DFT results

Calculations on C15 Laves phase BaPd2 with rev-vdW-DF2 yield an electronic DOS in a window of about ±0.2 eV centered on the Fermi energy of 0.337 states/eV per atom.
Calculations on ditantalum silicide [I4/mcm, #140] with r2SCAN meta-GGA yield an electronic DOS in a window of about ±0.2 eV centered on the Fermi energy of 0.499 states/eV per atom.
Calculations on fluorite-type AuGa2 with r2SCAN meta-GGA yield an electronic DOS in a window of about ±0.2 eV centered on the Fermi energy of 0.288 states/eV per atom, an average band velocity magnitude at E_F of 11.68 10⁵ m/s, a ħω_p (directional average) of 7.726 eV and an orientation-averaged ρλ product of 10.48 10⁻¹⁶ Ω m².
With DFT (PBE), we obtain for Ti [P6/mmm] (+0.75% shear strain between [11-20] and [0001]) an electronic DOS in a window of about ±0.2 eV centered on the Fermi energy of 0.971 states/eV per atom, an average band velocity magnitude at E_F of 2.150 10⁵ m/s, a strain energy of 0.168 meV atom⁻¹ and a shear stress τ of 0.408 GPa.
Calculations on NbIr3 [Pm-3m] with DFT (PBEsol) yield an electronic DOS in a window of about ±0.2 eV centered on the Fermi energy of 0.391 states/eV per atom, an average band velocity magnitude at E_F of 6.075 10⁵ m/s, a Voigt–Reuss–Hill shear modulus of 223.8 GPa, an aggregate Young's modulus Y (VRH) of 553.2 GPa, an elastic stiffness coefficient c11 of 574.1 GPa and an elastic stiffness coefficient c12 of 236.5 GPa.
Calculations on body-centered cubic tungsten ((001)-plane biaxial strain: -3%) with r2SCAN meta-GGA yield an electronic DOS in a window of about ±0.2 eV centered on the Fermi energy of 0.421 states/eV per atom, an average band velocity magnitude at E_F of 8.761 10⁵ m/s, a ħω_p (directional average) of 7.985 eV, a free-carrier plasma energy in the ab plane of 8.093 eV, a c-axis Drude plasma frequency of 7.763 eV and an orientation-averaged ρλ product of 7.839 10⁻¹⁶ Ω m². In the lab, W (Im-3m) shows a product of resistivity and mean free path of 10.1 10⁻¹⁶ Ω m² (film, by Fuchs' model, Fuchs-Sondheimer fit of resistivity against thickness). In the lab, unstrained W (Im-3m) shows a plasma energy of 7 eV (infrared surface-wave interferometry) and a plasma energy of 6.4 eV.
With r2SCAN meta-GGA, we obtain for D022 titanium trialuminide [I4/mmm, #139] an electronic DOS in a window of about ±0.2 eV centered on the Fermi energy of 0.407 states/eV per atom, an average band velocity magnitude at E_F of 4.972 10⁵ m/s, a ħω_p (directional average) of 4.407 eV, a free-carrier plasma energy in the ab plane of 4.536 eV, a c-axis Drude plasma frequency of 4.137 eV and an orientation-averaged ρλ product of 14.30 10⁻¹⁶ Ω m².
Calculations on Nb2AsC MAX phase with rev-vdW-DF2 yield an electronic DOS in a window of about ±0.2 eV centered on the Fermi energy of 0.359 states/eV per atom.
With DFT (PBE), we obtain for NbSiAs [P4/nmm, #129] ((001)-plane biaxial strain: -3.6%) an electronic DOS in a window of about ±0.2 eV centered on the Fermi energy of 0.192 states/eV per atom, a strain energy of 49.00 meV atom⁻¹ and a ⟨σ_∥⟩ (tension positive) of -13.95 GPa.
Calculations on TiIrAl2 [I-4m2, #119] (cell parameters taken from TiAgAl2) with r2SCAN meta-GGA yield an electronic DOS in a window of about ±0.2 eV centered on the Fermi energy of 0.543 states/eV per atom, an average band velocity magnitude at E_F of 3.935 10⁵ m/s, a ħω_p (directional average) of 4.082 eV, a free-carrier plasma energy in the ab plane of 3.092 eV, a c-axis Drude plasma frequency of 5.557 eV and an orientation-averaged ρλ product of 13.94 10⁻¹⁶ Ω m².
Calculations on rock-salt YSe [Fm-3m] (-1% biaxial strain in the (001) plane) with DFT (PBE) yield an electronic DOS in a window of about ±0.2 eV centered on the Fermi energy of 0.502 states/eV per atom, an average band velocity magnitude at E_F of 8.268 10⁵ m/s, a strain energy of 3.507 meV atom⁻¹ and a ⟨σ_∥⟩ (tension positive) of -2.291 GPa.
Calculations on NbTa2CN2 [P-6m2, #187] (cell parameters taken from NbW2CN2) with r2SCAN meta-GGA yield an electronic DOS in a window of about ±0.2 eV centered on the Fermi energy of 0.358 states/eV per atom.
Calculations on LaAl [Cmcm, #63] (cell parameters taken from LaGa) with DFT (PBEsol) yield an electronic DOS in a window of about ±0.2 eV centered on the Fermi energy of 1.025 states/eV per atom, an average band velocity magnitude at E_F of 2.504 10⁵ m/s, a ħω_p (directional average) of 2.901 eV and an orientation-averaged ρλ product of 20.27 10⁻¹⁶ Ω m².
Calculations on MoSi2-type TaNi2 (+2% uniaxial deformation along [110]) with DFT (PBE) yield an electronic DOS in a window of about ±0.2 eV centered on the Fermi energy of 0.433 states/eV per atom and an average band velocity magnitude at E_F of 4.198 10⁵ m/s.
With rev-vdW-DF2, we obtain for Hf2MoC2N [I4mm, #107] an electronic DOS in a window of about ±0.2 eV centered on the Fermi energy of 0.352 states/eV per atom.
Calculations on rock-salt TaC [Fm-3m] with DFT (PBE) yield an electronic DOS in a window of about ±0.2 eV centered on the Fermi energy of 0.307 states/eV per atom, an average band velocity magnitude at E_F of 9.841 10⁵ m/s, a ħω_p (directional average) of 8.300 eV and an orientation-averaged ρλ product of 6.957 10⁻¹⁶ Ω m². When it is measured, the plasma energy is 7.9 eV (fit to optical phase data).